First-principles data

[DFT-LDA] As3 Sb1 [R3m]: density = 6.388 g/cm³, mean distance to the nearest neighbour = 2.629 Å, lattice constant a = 3.911 Å, lattice constant c = 20.40 Å, mean distance from Sb to its 6 nearest neighbours = 2.907 Å, mean distance from As to its 6 nearest neighbours = 2.821 Å
[GGA-PBEsol] Au7 Cs3 Rb1 Sn2 [R3m]: density = 8.823 g/cm³, mean distance to the nearest neighbour = 2.938 Å, lattice constant a = 6.855 Å, lattice constant c = 29.14 Å, mean distance from Cs to its 17 nearest neighbours = 3.911 Å, mean distance from Rb to its 17 nearest neighbours = 3.964 Å
[GGA-PBEsol] ordered ZnS0.6Te0.3Se0.1 [P1]: density = 4.970 g/cm³, mean distance to the nearest neighbour = 2.375 Å, lattice constant a = 5.594 Å, lattice constant b = 8.835 Å, lattice constant c = 8.842 Å, mean distance from Se to its 4 nearest neighbours = 2.456 Å
[r²SCAN] Ag3 Pb1 [Fm-3m]: density = 10.94 g/cm³, mean distance to the nearest neighbour = 2.969 Å, lattice constant a = 6.856 Å, mean distance from Pb to its 8 nearest neighbours = 2.969 Å, mean distance from Ag to its 8 nearest neighbours = 2.969 Å
[r²SCAN] Al1 O14 Sc2 Si4 Y1 [C2]: density = 3.605 g/cm³, mean distance to the nearest neighbour = 1.703 Å, lattice constant a = 10.12 Å, lattice constant b = 8.415 Å, lattice constant c = 6.541 Å, β of the conventional cell = 116.3 °
[GGA-PBE] ordered Al1.25In0.75O3 [P1]: density = 5.664 g/cm³, mean distance to the nearest neighbour = 1.935 Å, lattice constant a = 5.066 Å, lattice constant b = 5.219 Å, lattice constant c = 7.448 Å, mean distance from In to its 6 nearest neighbours = 2.238 Å
[GGA-PBEsol] Hf1 O8 Si3 [C2]: density = 3.017 g/cm³, mean distance to the nearest neighbour = 1.646 Å, mean distance from Hf to its 4 nearest neighbours = 1.935 Å
[GGA-PBE] Ca1 Zn5 [P6/mmm]: density = 5.689 g/cm³, mean distance to the nearest neighbour = 2.707 Å, lattice constant a = 5.423 Å, lattice constant c = 4.206 Å, mean distance from Zn to its 6 nearest neighbours = 2.640 Å; vs lab value: a = 5.416, c = 4.191 Å (Ca1 Zn5 type)
[GGA-PBE] C3 Ge1 [P-4m2]: density = 5.178 g/cm³, mean distance to the nearest neighbour = 1.729 Å, mean distance from C to its 4 nearest neighbours = 1.749 Å, mean distance from Ge to its 4 nearest neighbours = 1.915 Å
[PBE+D3(BJ)] Ta2Se3S [P3m1]: density = 8.565 g/cm³, mean distance to the nearest neighbour = 2.553 Å, lattice constant a = 3.410 Å, lattice constant c = 12.15 Å, mean distance from Se to its 3 nearest neighbours = 2.593 Å, mean distance from S to its 3 nearest neighbours = 2.474 Å
[GGA-PBEsol] As7 B5 P1 Sc3 [Pm]: density = 4.744 g/cm³, mean distance to the nearest neighbour = 2.126 Å, lattice constant a = 5.639 Å, lattice constant b = 3.353 Å, lattice constant c = 13.94 Å, β of the conventional cell = 98.65 °
[GGA-PBEsol] Cr4FeRu3N2 [I4/mmm]: density = 9.139 g/cm³, mean distance to the nearest neighbour = 2.033 Å, lattice constant a = 5.349 Å, lattice constant c = 7.559 Å, mean distance from Fe to its 2 nearest neighbours = 1.817 Å, mean distance from Ru to its 2 nearest neighbours = 2.436 Å
[GGA-PBE] F6 In1 Tl1 [R-3]: density = 5.341 g/cm³, mean distance to the nearest neighbour = 2.112 Å, lattice constant c = 14.93 Å, mean distance from In to its 6 nearest neighbours = 2.100 Å, mean distance from Tl to its 6 nearest neighbours = 2.197 Å
[PBE+D3(BJ)] Zn6P3Br2Cl [P31m]: density = 4.089 g/cm³, mean distance to the nearest neighbour = 2.355 Å, lattice constant a = 6.877 Å, lattice constant c = 6.746 Å, mean distance from Br to its 3 nearest neighbours = 2.655 Å, mean distance from Cl to its 3 nearest neighbours = 2.534 Å
[GGA-PBEsol] Mo1 O3 S6 W2 [Cmmm]: density = 4.309 g/cm³, mean distance to the nearest neighbour = 2.114 Å, lattice constant a = 9.111 Å, lattice constant b = 15.80 Å, lattice constant c = 3.770 Å, mean distance from O to its 2 nearest neighbours = 1.885 Å
[GGA-PBE] Al5 In1 N6 [Cm]: density = 4.033 g/cm³, mean distance to the nearest neighbour = 1.916 Å, lattice constant a = 11.75 Å, lattice constant b = 3.190 Å, lattice constant c = 7.578 Å, β of the conventional cell = 104.7 °
[DFT-LDA] Sc2AlIn2GaN6 [C2]: density = 6.497 g/cm³, mean distance to the nearest neighbour = 2.114 Å, lattice constant a = 5.394 Å, lattice constant b = 9.432 Å, lattice constant c = 5.300 Å, β of the conventional cell = 108.5 °
[GGA-PBEsol] Ba1 O6 Pb1 Ti2 [I4mm]: density = 7.018 g/cm³, mean distance to the nearest neighbour = 2.042 Å, lattice constant a = 5.556 Å, lattice constant c = 8.222 Å, mean distance from Pb to its 8 nearest neighbours = 2.673 Å, mean distance from Ba to its 8 nearest neighbours = 2.768 Å
[GGA-PBE] As3 P1 Tl1 Y3 Zn1 [R3m]: density = 4.569 g/cm³, mean distance to the nearest neighbour = 2.677 Å, lattice constant a = 9.270 Å, lattice constant c = 11.61 Å, mean distance from P to its 4 nearest neighbours = 2.658 Å, mean distance from As to its 4 nearest neighbours = 2.753 Å
[r²SCAN] Al6 As3 P2 Sb1 [Cm]: density = 3.425 g/cm³, mean distance to the nearest neighbour = 2.428 Å, lattice constant a = 14.92 Å, lattice constant b = 4.014 Å, lattice constant c = 9.598 Å, β of the conventional cell = 105.8 °
[PBE+D3(BJ)] Hf3 S5 Se3 W1 [Pm]: density = 7.267 g/cm³, mean distance to the nearest neighbour = 2.526 Å, lattice constant a = 6.033 Å, lattice constant b = 3.447 Å, lattice constant c = 12.27 Å, β of the conventional cell = 91.29 °
[GGA-PBE] ordered K0.5Na0.5LaTi2O6 [Imm2]: density = 4.950 g/cm³, mean distance to the nearest neighbour = 2.059 Å, lattice constant a = 5.548 Å, lattice constant b = 15.72 Å, lattice constant c = 5.566 Å, mean distance from K to its 12 nearest neighbours = 2.855 Å
[r²SCAN] K4CdAs2 [R-3m]: density = 2.583 g/cm³, mean distance to the nearest neighbour = 2.994 Å, lattice constant a = 5.787 Å, lattice constant c = 27.83 Å, mean distance from As to its nearest neighbour = 2.482 Å; vs lab value: a = 5.797, c = 27.724 Å (diffraction)
[r²SCAN] cubic perovskite cesium lead iodide: density = 4.676 g/cm³, mean distance to the nearest neighbour = 3.438 Å, lattice constant a = 6.349 Å, mean distance from I to its 2 nearest neighbours = 3.175 Å; vs lab value: a = 6.289 Å (cubic perovskite)